Simulation summary

CrB-type TaB, under biaxial strain of +1.6% in the (001) plane by HSE06 → calculated band gap 0.0 eV; vs experiment: unstrained TaB (Cmcm): band gap = 0 eV (a metal, no gap)
Rb2K2Au4SeS3 (space group Imm2) by r2SCAN → calculated band gap 2.3 eV
Fe₃Pt₃Sb₂As (space group P-6), lattice parameters set to Fe₃Ni₃Sb₂As values by MS0 → calculated band gap 0.0 eV
In3Ga3As2P4 (space group Pmm2) by B1WC → calculated band gap 1.4 eV
delta-YH₂ by HISS → calculated band gap 0.0 eV
WMnFeAl (space group F-43m), under biaxial strain of +2% in the (001) plane by HSE06 (remark: doubtful) → calculated band gap 0.2 eV
GaB₄As₅ (space group Cm) by DD-RSH-CAM → calculated band gap 1.1 eV
MnP (space group Cmcm) by SCAN+rVV10 → calculated band gap 0.0 eV; vs experiment: MnP (Pnma): band gap = 0 eV (a metal, no gap)
PN₂F₅ (space group P1) by DD-r2SCANH → calculated band gap 15.0 eV
NbAuAl₂ (space group P4/mmm), under biaxial strain of +1% in the (100) plane by HSE06 → calculated band gap 0.0 eV
Zr2P2O (space group C2/m), -2% biaxial strain in the (100) plane by r2SCAN → calculated band gap 0.0 eV
AlSe (space group Immm) by r2SCAN → calculated band gap 0.0 eV
MgHg₂S₃ (space group Cmc2₁) by ωB97X → calculated band gap 6.2 eV
Pt₃In (space group R-3m) by HSEsol+SOC → calculated band gap 0.0 eV; vs experiment: Pt3In (Cu3Au type, Pm-3m): band gap = 0 eV (a metal, no gap)
ZnSiO₃ (space group R-3c) by r2SCAN → calculated band gap 3.2 eV
Ag₂SnSb₂ (space group R-3m), lattice parameters set to Au₂SnSb₂ values by PBEsol → calculated band gap 0.0 eV